cubic RhSbV in F-43m (external pressure of 2.5 GPa) was studied in LDA, where its volume equals 17.3 Å³ per atom.
CaMnTe2O8 in C2/m was studied in r2SCAN0, where its volume equals 13.8 Å³ per atom.
Within SCAN, hexagonal HfNiP in P6_3/mmc is found to have a volume of 14.1 Å³ per atom.
Within LDA, orthorhombic Al4CO3S in Cmc2_1 is found to have a volume of 13.3 Å³ per atom.
Within HSE, monoclinic AgNiPd3 in C2/c is found to have a volume of 15.1 Å³ per atom.
Within GGA-PBEsol, hexagonal IMgNSr in P6_3mc is found to have a volume of 21.4 Å³ per atom.
Within r2SCAN+D3(BJ)-ATM, monoclinic Ba2O8Sn3 in C2/m (-1.5% (001) biaxial strain) is found to have a volume of 15.9 Å³ per atom.
Within r²SCAN, monoclinic AgPd2Sr2 in C2/m is found to have a volume of 24.4 Å³ per atom.
tetragonal Mo3Ta2 in I4/mmm was studied in EAM (force field), where its volume equals 16.5 Å³ per atom.
Within vdW-DF-cx, cubic distrontium silicide (-0.8% (001) biaxial strain) is found to have a volume of 35.6 Å³ per atom. In the lab, unstrained Sr2Si (Pnma) shows a volume of 33.35 Å³/atom (diffraction).
Within PET-OMat-S (machine-learned potential), cubic CoInMnNi in F-43m is found to have a volume of 13.6 Å³ per atom.
Within r2SCAN+D3(BJ), cubic silicon tetrachloride in I-43m (remark: doubtful: two programs disagree under rev-vdW-DF2) is found to have a volume of 32.4 Å³ per atom.